First-principles data

r2SCAN+rVV10 predicts that NaAs4O6Br in C2/m has a computed E_gap of 3.58 eV.
DD-r2SCANH with spin-orbit coupling gives Pb2ZnO2I2 in C2/m a computed E_gap of 3.21 eV.
r2SCAN+D4 gives Ar2Hg in P-3m1 a computed E_gap of 2.09 eV.
r2SCAN gives NaScAs2O7 in C2 a computed E_gap of 4.62 eV.
r2SCAN predicts that Zn(BH4)2 in I4122 has a computed E_gap of 5.23 eV.
r2SCAN gives sodium lithium vanadium oxide (NaLiV2O6) in R3 a computed E_gap of 2.60 eV.
r2SCAN gives PtF4 (platinum tetrafluoride) in Fdd2 a computed E_gap of 1.84 eV.
r2SCAN predicts that Cs2Nb3Sn5Br in P-6m2 has a computed E_gap of 0.00 eV.
HSE06 predicts that RbAl(SO3)(OH)2 in Ama2 has a computed E_gap of 6.50 eV.
DD-r2SCANH with spin-orbit coupling predicts that strontium aluminum telluride (SrAl2Te4) in I422 has a computed E_gap of 2.37 eV.
r2SCAN+rVV10 gives Cd2As3I in C2/c a computed E_gap of 1.11 eV.
DD-r2SCANH with spin-orbit coupling gives Sr3Sc2O5Te in P4/mmm a computed E_gap of 3.91 eV.
DD-RSH-CAM with spin-orbit coupling gives cesium sodium gallium antimonide (Cs2NaGaSb2) in Ibam a computed E_gap of 1.40 eV.
r2SCAN predicts that barium hafnium oxide (Ba2HfO4) in I4/mmm has a computed E_gap of 3.84 eV.
GW (G₀W₀@r2SCAN) gives HgBrF in P-3m1 a computed E_gap of 4.02 eV.
HSE06 gives RbIO3 (rubidium iodate) in Cmc2_1 a computed E_gap of 3.83 eV. Experimentally, RbIO3 (R3m) has an optical gap of 4.0 eV (at an unstated temperature).
HSE06 gives silver scandium selenide (AgScSe2) in P-3m1 a computed E_gap of 1.44 eV.
HSE06 predicts that Ac2O2Te in I4/mmm has a computed E_gap of 2.94 eV.
r2SCAN+rVV10 predicts that lithium strontium arsenide (LiSrAs) in P6_3/mmc has a computed E_gap of 1.60 eV.
r2SCAN+rVV10 predicts that Cs2PdH4 in P42/mnm has a computed E_gap of 3.13 eV.
HSE06 predicts that Zn3(BO3)As in R3c has a computed E_gap of 2.58 eV.
r2SCAN+rVV10 predicts that Tl3I2Br in Cmmm has a computed E_gap of 1.58 eV.
HSE06 gives AlN (aluminum nitride) in P6_3/mmc a computed E_gap of 6.12 eV. Experimentally, AlN (wurtzite, P63mc) has a band gap of 6.02 eV (298 K).
DD-r2SCANH with spin-orbit coupling predicts that monoclinic ZrO2 in P21/c has a computed E_gap of 5.96 eV. In experiments on it, the band gap is 5.5 eV.